Computed values

Calculations on Hf7TiO16 (No. 115) with r²SCAN (remark: without LO-TO splitting) yield an ω_max(Γ) of 757 cm⁻¹.
Calculations on Ge7Si (No. 215) with r²SCANh (remark: without LO-TO splitting) yield an ω_max(Γ) of 394 cm⁻¹.
Calculations on wurtzite-derived zinc titanium nitride with r²SCAN (remark: without LO-TO splitting) yield an ω_max(Γ) of 771 cm⁻¹.
Calculations on wurtzite cadmium selenide with HSEsol (remark: without LO-TO splitting) yield an ω_max(Γ) of 191 cm⁻¹.
Calculations on LaGaN2 (No. 122) with r²SCAN (remark: without LO-TO splitting) yield an ω_max(Γ) of 643 cm⁻¹.
Calculations on CdTi3O7 (No. 9) with HSE06 (remark: without LO-TO splitting) yield an ω_max(Γ) of 890 cm⁻¹.
With r²SCANh, we obtain for NdTiSbO6 (No. 149) (remark: without LO-TO splitting) an ω_max(Γ) of 703 cm⁻¹.
With r²SCAN+U, we obtain for Ca4CrRhV2O12 (No. 2) (remark: without LO-TO splitting) an ω_max(Γ) of 765 cm⁻¹.
Calculations on Magnéli phase Ti7O13 with r²SCAN+U (remark: without LO-TO splitting) yield an ω_max(Γ) of 809 cm⁻¹.
Calculations on SrTe3O8 (No. 84) with r²SCAN (remark: without LO-TO splitting) yield an ω_max(Γ) of 733 cm⁻¹.
With r²SCAN, we obtain for BaMg3GeN4 (No. 8) (remark: without LO-TO splitting) an ω_max(Γ) of 739 cm⁻¹.
Calculations on Cr4Ti5GeO18 (No. 1) with r²SCAN+U (remark: without LO-TO splitting) yield an ω_max(Γ) of 798 cm⁻¹.
Calculations on Ta3V5O20 (No. 75) with r²SCAN+U (remark: without LO-TO splitting) yield an ω_max(Γ) of 1037 cm⁻¹.
Calculations on HfSi (F-43m) with HSEsol (remark: without LO-TO splitting) yield an ω_max(Γ) of 309 cm⁻¹.
Calculations on YNb3O6 (No. 182) with r²SCAN (remark: without LO-TO splitting) yield an ω_max(Γ) of 718 cm⁻¹.
Calculations on BaHg3Ti4O12 (Im-3) with r²SCANh (remark: without LO-TO splitting) yield an ω_max(Γ) of 727 cm⁻¹.
Calculations on copper tantalum selenide (Cu3TaSe4) (No. 215) with B3LYP (remark: without LO-TO splitting) yield an ω_max(Γ) of 274 cm⁻¹.
Calculations on SnO (P63mc) with r²SCAN (remark: without LO-TO splitting) yield an ω_max(Γ) of 480 cm⁻¹.
Calculations on germanium selenide (GeSe) (No. 186) with HSEsol (remark: without LO-TO splitting) yield an ω_max(Γ) of 292 cm⁻¹. In experiments on GeSe (gamma, hexagonal layered, P63mc), the highest zone-centre phonon is 269 cm⁻¹ (Raman spectroscopy).
With r²SCAN, we obtain for MgAl2Ti3O10 (No. 38) (remark: without LO-TO splitting) an ω_max(Γ) of 833 cm⁻¹.
Calculations on LaAlN2 (No. 152) with HSE06 (remark: without LO-TO splitting) yield an ω_max(Γ) of 838 cm⁻¹.
Calculations on InSb3S6 (No. 11) with r²SCAN+rVV10 (remark: without LO-TO splitting) yield an ω_max(Γ) of 342 cm⁻¹.
With r²SCAN, we obtain for CaSiAs2 (Pna21) (remark: without LO-TO splitting) an ω_max(Γ) of 414 cm⁻¹.
Calculations on BaSbF5 (No. 129) with r²SCAN+rVV10 (remark: without LO-TO splitting) yield an ω_max(Γ) of 474 cm⁻¹.